## thortveitite-type In₂Ge₂O₇ (space group #12)
HSE06 results
computed direct band gap: 3.86 eV
experiment: band gap 4.43 eV

## Na₂PbS₂ (sodium lead sulfide) (space group #164)
HSE06 results
computed direct band gap: 2.56 eV

## Li2VOF5 (space group Imm2)
HSE06 results
computed direct band gap: 5.12 eV

## TlGa(SO₄)₂ (space group #147)
HSE06 results
computed direct band gap: 6.80 eV

## Tl₂CdSe₂ (thallium cadmium selenide) (space group #122)
HSE06 results
computed direct band gap: 1.37 eV

## chalcopyrite CdSnP2 (space group I-42d)
HSE06 results
computed direct band gap: 1.17 eV
crystal density: 4.77 g/cc
formation energy with respect to competing phases: -17 meV/atom
experiment: band gap 1.15 eV (chalcopyrite), density 4.86 g/cm³ (chalcopyrite, from lattice constants)

## chalcopyrite CuInTe₂
HSE06 results
computed direct band gap: 1.04 eV
crystal density: 5.89 g/cc
formation energy with respect to competing phases: -78 meV/atom
experiment: band gap 0.95 eV, density 6.1 g/cm³ (chalcopyrite)

## NaPa3O8 (space group Pm-3m)
HSE06 results
computed direct band gap: 4.26 eV

## K₃H₅P₄O₁₄ (space group #15)
HSE06 results
computed direct band gap: 7.39 eV

## Pb₂O(SeO₃) (space group #12)
HSE06 results
computed direct band gap: 3.81 eV

## BaIn₄P₄ (barium indium phosphide) (space group #164)
r2SCAN results
computed direct band gap: 0.59 eV

## SBr₄ (space group #59)
HSE06 results
computed direct band gap: 1.82 eV

## BiSnSe2Br (space group C2/m)
HSE06 results
computed direct band gap: 1.02 eV

## Li₄CdN₂ (lithium cadmium nitride) (space group #160)
HSE06 results
computed direct band gap: 1.80 eV

## NaPbBiSe₃ (sodium lead bismuth selenide) (space group #6)
r2SCAN+rVV10 results
computed direct band gap: 0.52 eV

## HfZrSe₆ (hafnium zirconium selenide) (space group #6)
HSE06+D3 results
computed direct band gap: 1.06 eV
computed energy gap including spin-orbit interaction: 0.59 eV
crystal density: 6.90 g/cc
formation energy with respect to competing phases: 0 meV/atom

## LaIn₂I₅ (lanthanum indium iodide) (space group #11)
r2SCAN+rVV10 results
computed direct band gap: 0.90 eV

## Sr₂Mg₃CdAs₄ (strontium magnesium cadmium arsenide) (space group #8)
HSE06 results
computed direct band gap: 1.84 eV

## BiAl₂Se₄ (bismuth aluminum selenide) (space group #126)
HSE06 results
computed direct band gap: 3.06 eV

## NaPbCl3 (space group R-3)
HSE06 results
computed direct band gap: 4.55 eV

## delafossite AgScO2 (space group R-3m)
HSE06+D3 results
computed direct band gap: 4.09 eV
crystal density: 5.71 g/cc
formation energy with respect to competing phases: -13 meV/atom

## KCrSnSe₄ (potassium chromium tin selenide) (space group #6)
HSE06 results
computed direct band gap: 1.56 eV

## Ag2HgI4 (space group I-4)
HSE06 results
computed direct band gap: 2.22 eV
experiment: Ag2HgI4 (I-4): band gap 2.45 eV (nanostructure, diffuse reflectance)

## CsLi₂PbCl₅ (cesium lithium lead chloride) (space group #123)
HSE06 results
computed direct band gap: 4.89 eV

## WS4 (space group Cm)
HSE06 results
computed direct band gap: 1.89 eV

## NaGaI₄ (sodium gallium iodide) (space group #31)
r2SCAN+rVV10 results
computed direct band gap: 2.80 eV

## BiAlBr6 (space group R3)
HSE06 results
computed direct band gap: 4.14 eV

## BaCuSbSe₃ (space group #63)
HSE06 results
computed direct band gap: 1.31 eV
crystal density: 5.95 g/cc

## CuVO₂F₂ (space group #63)
HSE06 results
computed direct band gap: 0.74 eV

## AgNbCl₆ (silver niobium chloride) (space group #149)
HSE06 results
computed direct band gap: 2.33 eV

## FeTiO₃ (iron titanium oxide) (space group #2)
r2SCAN+U results
computed direct band gap: 2.00 eV

## Ba₃Pb₂Cl₁₀ (barium lead chloride) (space group #62)
HSE06 results
computed direct band gap: 5.37 eV